Computed values

Measurements on CsF (Fm-3m) find a volume of 27.11 Å³/atom (diffraction). With PBE+D3, we obtain for rock-salt CsF [Fm-3m] a volume per atom of 27.4 Å³ per atom. With vdW-DF-cx, we obtain for Ag3W [Fm-3m] a volume per atom of 16.5 Å³ per atom. With PBEsol, we obtain for Nb6PtAu [Pm-3] a volume per atom of 17.2 Å³ per atom. Calculations on Sc2InN3 [Immm] with PET-MAD-S 1.6 (machine-learned potential) yield a volume per atom of 11.8 Å³ per atom.